Co2FeSi in Fm-3m was studied in DFT-PBE, where its net spin moment equals 1.3 Bohr magnetons per atom. Experiment gives Co2FeSi (Fm-3m) a saturation moment per atom of 1.5 μB (Heusler L2_1, low temperature magnetometry).
MoFe2Al in I4/mmm ((001) biaxial strain, ε∥ = +2.25%, ε⊥ = 0) was studied in DFT-PBEsol, where its net spin moment equals 0.0 Bohr magnetons per atom.
Within DFT-r2SCAN, PbRuO3 in Pm-3m is found to have a net spin moment of 0.4 Bohr magnetons per atom.
A sheet of Fe2SbCl was studied in vdW-DF-cx, where its net spin moment equals 1.2 Bohr magnetons per atom.
Within DFT-PBEsol, Fe4PtNi3 in I4/mmm is found to have a net spin moment of 1.6 Bohr magnetons per atom.
Within DFT-PBE, gamma′-Fe4C in Pm-3m (biaxial ε∥ = +2%, (001) plane) is found to have a net spin moment of 1.6 Bohr magnetons per atom.
Within DFT (LDA), an ultrathin sheet of vanadium ditelluride is found to have a net spin moment of 0.3 Bohr magnetons per atom.
Within rVV10, CuH4CoO4 in P-1 (+1.6% uniaxial deformation along [100], cell otherwise fixed) is found to have a net spin moment of 0.4 Bohr magnetons per atom.
MnNiF4 in Cmmm was studied in vdW-DF-C09, where its net spin moment equals 0.5 Bohr magnetons per atom.
Within DFT (LDA), Ba2TiRuO6 in P4/mmm (-1.5% biaxial strain in the (001) plane, other dimensions held) (remark: doubtful) is found to have a net spin moment of 0.0 Bohr magnetons per atom.
Within AM05+U, MgMnTe2 in P-4m2 is found to have a net spin moment of 0.0 Bohr magnetons per atom.
NbFeBi in F-43m (in the unit cell of NbFeSb) was studied in WC, where its net spin moment equals 0.0 Bohr magnetons per atom.
Within WC, hcp erbium (remark: not the ground state) is found to have a net spin moment of 2.5 Bohr magnetons per atom. Measurements on it find a saturation moment per atom of 9.1 μB.
Within DFT-r2SCAN, FeNiSi2O6 in C2/c is found to have a net spin moment of 0.6 Bohr magnetons per atom.
Fe5Co2Ni3 in P4/mmm was studied in DFT (LDA), where its net spin moment equals 1.4 Bohr magnetons per atom.
Within DFT (LDA), InVTe4 in P2/m (biaxial ε∥ = +0.75%, (001) plane) is found to have a net spin moment of 0.0 Bohr magnetons per atom.